Calculated properties

compound, space group, case, theory, remark, result, measured
monoclinic ZrMo2O8, C2/c, -3% biaxial strain in the (010) plane, DFT (PBE), -, volume 13.3 Å³/atom, unstrained ZrMo2O8 (C2/c): volume 13.00 Å³/atom (diffraction)
ordered W0.75Mo0.25Se2, Pmm2, -, SCAN, -, hole mass (harmonic mean over directions) 0.907 m_e, -
Mg2SnO4, Pbam, -, MACE-MPA-0 (machine-learned potential), -, volume 11.5 Å³/atom, -
InAl2N2As, I-4m2, -, PET-OMAD-S (machine-learned potential), -, elastic constant C44 69.90 GPa; Poisson's ratio (Hill average) 0.330; Vickers hardness (empirical estimate) 6.821 GPa; longitudinal speed of sound in a polycrystal 6.077 km/s; transverse speed of sound in a polycrystal 3.063 km/s; elastic Debye temperature 409.1 K, -
ordered BaZr0.5Ti0.5O3, P4mm, +2% biaxial strain in the (001) plane, DFT (PBE), -, "energy relative to the unstrained cell 9.810 meV/atom; mean in-plane stress, positive in tension 5.452 GPa", -
SrSnS3, R3m, at 3 GPa, SCAN, -, calculated band gap 0.49 eV, -
β-NiZn, Pm-3m, -1.2% uniaxial strain along [001], r2SCAN meta-GGA, -, lowest optical phonon at the zone centre (negative if imaginary) 247.0 cm⁻¹, -
ordered HfS1.5Se0.5, -, "2D sheet, +3% uniaxial strain in its plane, at right angles to a shortest lattice vector, other dimensions held", DFT (PBE), -, ionization potential 6.03 eV, -
CO2, R32, -, HSE06 hybrid DFT, -, calculated smallest direct gap 8.279 eV, -
InGaAl4N6, P3m1, -, PET-OMat-S (machine-learned potential), -, volume 11.7 Å³/atom, -
SnO2, P42/nmc, on the lattice of ZrO2, DFT (PBE), doubtful, mean electronic relative permittivity 5.952; long-wavelength refractive index (mean over directions) 2.440, "unstrained SnO2 (P42/mnm): electronic permittivity 4.05 (average over crystal directions), refractive index 2 (at 589 nm)"
AlB5Sb6, P-6m2, -, DFT-LDA, doubtful, density of states within about 0.4 eV of the Fermi level 0.309 states/eV per atom, -
cubic double perovskite Cs2AgSbI6, -, -, r2SCAN meta-GGA, -, lattice constant a 12.03 Å; density 4.794 g/cm³; mean distance to the nearest neighbour 3.249 Å, -
Mn4CrGaO7, P63/mmc, -, PBE+U, -, largest spin moment on one atom 4.560 μB, -
zinc-blende CdS, -, at 8 GPa, HSE06@PBE, -, calculated smallest direct gap 2.274 eV, "CdS (zincblende, F-43m) at ambient pressure: band gap 2.53 eV (300 K, direct)"
orthorhombic perovskite SrZrO3, Pnma, -, MACE-MPA-0 (machine-learned potential), -, energy relative to the Imma structure -5.13 meV/atom, -
HfZrS4, P1, -, HSE06 hybrid DFT, doubtful: it includes the strain energy of another functional's geometry, energy relative to the C2/m order with 33% unlike pairs 0.055 meV/atom, -
GaAlO3, Cm, "+1.5% biaxial strain in the (001) plane, other dimensions held", PBE0@PBE, -, calculated band gap 5.49 eV, "GaAlO3 (alloy, R-3c): band gap 6.45 eV (film, XPS energy-loss onset)"
Ge2SiC, Cm, -, WC, doubtful: it includes the strain energy of another functional's geometry, formation energy 0.35 eV/atom, -
AlB5N6, P-62m, -, PBE+D3(BJ), -, lattice constant a 4.527 Å; lattice constant c 6.555 Å; density 2.357 g/cm³; mean distance to the nearest neighbour 1.486 Å, -
ordered Ge0.1875Si0.8125, Pm, -0.75% biaxial strain in the (001) plane, PBE0@PBE, "doubtful: the k-points may have missed a band edge, or a crossing of bands", calculated band gap 1.75 eV, -
AgFeBO3, P-1, -, PBE+U, -, formation energy -1.75 eV/atom, -
CdZrO3, R3c, +1.5% uniaxial strain along [1-100], DFT (PBEsol), -, "energy relative to the unstrained cell 1.639 meV/atom; uniaxial stress, positive in tension 2.784 GPa", -
HfSSe, P3m1, -, PBE+D3(BJ), -, shear modulus (Hill average) 27.57 GPa; Young's modulus (Hill average) 66.67 GPa; elastic constant C11 132.4 GPa; elastic constant C12 25.62 GPa; elastic constant C13 8.66 GPa, -